First-principles data

At the revPBE+D3(BJ) level, Ag$_3$Li [I4/mmm] shows an electronic DOS in a window of about ±0.2 eV centered on the Fermi energy of 0.289 states/eV per atom and an average electron speed at the Fermi level of 10.89 10⁵ m/s.

At the vdW-DF-C09 level, FeLaO$_3$ [Pm$\bar{3}$m] shows an electronic DOS in a window of about ±0.2 eV centered on the Fermi energy of 0.477 states/eV per atom, an electron spin polarization in an energy window around E$_F$ of -64.06 % and a largest atomic spin magnetic moment of 2.425 μ_B. Measurements on FeLaO3 (Pnma) find an ordered moment of 4.6 μB (for Fe).

According to PBE+SOC, Na [Im-3m] has an electronic DOS in a window of about ±0.2 eV centered on the Fermi energy of 0.451 states/eV per atom and an average electron speed at the Fermi level of 10.83 10⁵ m/s.

According to GFN1-xTB (tight binding), Si7C3 [R3m] (-0.75% biaxial strain in the (0001) plane) has an electronic DOS in a window of about ±0.2 eV centered on the Fermi energy of 0.134 states/eV per atom, a strain energy of 1.363 meV atom⁻¹ and an average in-plane stress (tensile positive) of -1.788 GPa.

According to DFT (PBE), a free-standing 2D crystal of CoFeSeTe (remark: doubtful) has an electronic DOS in a window of about ±0.2 eV centered on the Fermi energy of 0.492 states/eV per atom.

According to DFT (PBE), Co$_2$NiPd [P2$_1$/m] (ε$_{biax}$ = +2% in the (100) plane) has an electronic DOS in a window of about ±0.2 eV centered on the Fermi energy of 0.993 states/eV per atom, an electron spin polarization in an energy window around E$_F$ of -69.20 % and a largest atomic spin magnetic moment of 1.803 μ_B.

According to DFT-LDA, VMoC2 [R-3m] (at 9 GPa) has an electronic DOS in a window of about ±0.2 eV centered on the Fermi energy of 0.519 states/eV per atom and an average electron speed at the Fermi level of 5.404 10⁵ m/s.

According to WC, β-Ti has an electronic DOS in a window of about ±0.2 eV centered on the Fermi energy of 2.153 states/eV per atom and an average electron speed at the Fermi level of 3.088 10⁵ m/s.

According to revTPSS, WPdSi [I4mm] (on the lattice of WGeSi) has an electronic DOS in a window of about ±0.2 eV centered on the Fermi energy of 0.872 states/eV per atom and an average electron speed at the Fermi level of 4.169 10⁵ m/s.

At the WC level, Au2Na [Fd-3m] shows an electronic DOS in a window of about ±0.2 eV centered on the Fermi energy of 0.228 states/eV per atom.

According to DFT (PBE), BiHg₂Br [R3m] (in the Hg₂BiCl lattice) has an electronic DOS in a window of about ±0.2 eV centered on the Fermi energy of 0.183 states/eV per atom.

At the DFT (PBEsol) level, Ru2FeSn [Fm-3m] (-2.4% biaxial strain in the (001) plane) shows an electronic DOS in a window of about ±0.2 eV centered on the Fermi energy of 0.690 states/eV per atom, an average electron speed at the Fermi level of 3.327 10⁵ m/s, an electron spin polarization in an energy window around E$_F$ of 47.12 %, a largest atomic spin magnetic moment of 3.032 μ_B, a strain energy of 15.85 meV atom⁻¹ and an average in-plane stress (tensile positive) of -6.995 GPa. When unstrained Ru2FeSn (Fm-3m) is measured, the ordered moment is 3.16 μB (for Fe, 15 K, neutron powder diffraction).

At the DFT (PBEsol) level, B2 AlPd (+1% biaxial strain parallel to (110), zero out-of-plane strain) shows an electronic DOS in a window of about ±0.2 eV centered on the Fermi energy of 0.314 states/eV per atom, an average electron speed at the Fermi level of 10.60 10⁵ m/s, a strain energy of 3.241 meV atom⁻¹ and an average in-plane stress (tensile positive) of 3.571 GPa.

At the DFT-LDA level, Ge$_3$Ni$_4$Si [Pm] shows an electronic DOS in a window of about ±0.2 eV centered on the Fermi energy of 0.258 states/eV per atom.

At the LDA (VWN) level, IrZn [P63/mmc] (remark: doubtful) shows an electronic DOS in a window of about ±0.2 eV centered on the Fermi energy of 0.660 states/eV per atom and an average electron speed at the Fermi level of 5.738 10⁵ m/s.

According to SCAN, CoGeNiSi [Pmc2$_1$] (ε_[001] = -3%, uniaxial) has an electronic DOS in a window of about ±0.2 eV centered on the Fermi energy of 0.239 states/eV per atom.